Simulation summary

r²SCAN run on MgY2Se4 in Fmm2 (remark: doubtful: a label or description may not fit the structure that was computed) finished: average volume per atom = 26 Å^3/atom
LDA run on Au9ZnGa2 in P4/mmm finished: average volume per atom = 16 Å^3/atom
WC run on orthorhombic perovskite barium titanium oxide finished: average volume per atom = 13 Å^3/atom [expt.: volume = 12.87 Å³/atom (diffraction)]
rVV10 run on C4H12I4N2 in P-1 finished: average volume per atom = 14 Å^3/atom [expt.: volume = 14.74 Å³/atom (295 K, diffraction)]
r²SCAN run on Ge2TiSiO8 in Pmmm finished: average volume per atom = 9 Å^3/atom
PET-MAD-S 1.6 (machine-learned potential) run on Ti2VNi3 in R-3m finished: average volume per atom = 13 Å^3/atom
PET-OMAD-S (machine-learned potential) run on La3Zn4Si2 in P-62m finished: average volume per atom = 21 Å^3/atom
GGA-PBEsol run on Ba4Ta2O9 in P63/m finished: average volume per atom = 17 Å^3/atom [expt.: volume = 17.83 Å³/atom (diffraction)]
MACE-MPA-0 (machine-learned potential) run on Bi2RuAlO6 in R-3, biaxially strained by +0.5% in the (0001) plane finished: average volume per atom = 12 Å^3/atom
GGA-PBEsol run on Ti3NbSi2 in Cmmm finished: average volume per atom = 15 Å^3/atom
CHGNet 0.3.0 (machine-learned potential) run on HfNbF6 in Fm-3m, biaxially strained by -1% in the (111) plane finished: average volume per atom = 19 Å^3/atom
r2SCAN+rVV10 run on NbMo2Te6 in P-6m2 finished: average volume per atom = 27 Å^3/atom
optPBE-vdW run on Ga4Al4N5As3 in P3m1 finished: average volume per atom = 15 Å^3/atom
r²SCAN run on CaPdBN in P4/nmm finished: average volume per atom = 14 Å^3/atom
vdW-DF2 run on TiW5Al2 in P-4m2 finished: average volume per atom = 16 Å^3/atom
r²SCAN run on hexagonal Ni3Sn, under uniaxial strain of +1% in the [0001] direction finished: average volume per atom = 13 Å^3/atom [expt.: unstrained Ni3Sn (P63/mmc): volume = 12.89 Å³/atom (diffraction)]